Computed values

PET-OMAD-S (machine-learned potential) gives ScInAlN₃ (P3m1, No. 156) (at p = 4 GPa) a volume per atom of 10 A^3/atom.
PET-OMAD-S (machine-learned potential) predicts that Ba₂AuSi (R3m, No. 160) has an elastic stiffness coefficient c11 of 55.63 GPa, an elastic stiffness coefficient c12 of 5.41 GPa, an elastic stiffness coefficient c13 of 0.41 GPa, an elastic stiffness coefficient c33 of -0.08 GPa and an elastic stiffness coefficient c44 of -0.02 GPa.
PBEsol gives Ta₂W₂Ti (I4mm, No. 107) a volume per atom of 16 A^3/atom.
SevenNet-0 (machine-learned potential) predicts that PtNiGeSi (Pmm2, No. 25) (at p = 2.5 GPa) has a volume per atom of 14 A^3/atom.
PBEsol gives ordered Mg₀.₂Zn₀.₈S₀.₂Se₀.₈ (I4̄m2, No. 119) a θD from elastic constants of 274.6 K.
HSE12s+SOC gives ZrTa₂Mo₆ (P3̄1m, No. 162) a volume per atom of 16 A^3/atom.
HSE06 predicts that Hf2Ge (I4/mcm) (+1% uniaxial strain along [110], other dimensions held) has a calculated energy band gap of 0.0 eV. Measurements on unstrained Hf2Ge (I4/mcm) find a band gap of 0 eV (metallic, no gap).
r2SCAN-L predicts that TaMoIr₂ (Cmmm, No. 65) has a volume per atom of 16 A^3/atom.
optB88-vdW gives Tl2CdZnF6 (P4/mmm) a K0 of 79 GPa.
r2SCAN gives WRuNi₂ (I4̄m2, No. 119) a room-temperature resistivity of 19 uOhm cm.
PBEsol predicts that AlN (F-43m) (+1.5% biaxial strain in the (001) plane) has an E(ε) − E(0) of 3.734 meV/atom and a mean in-plane stress (negative in compression) of 3.786 GPa.
LDA predicts that MnCo₂ (Fd3̄m, No. 227) has a net magnetic moment μ of 2.0 μ_B/atom.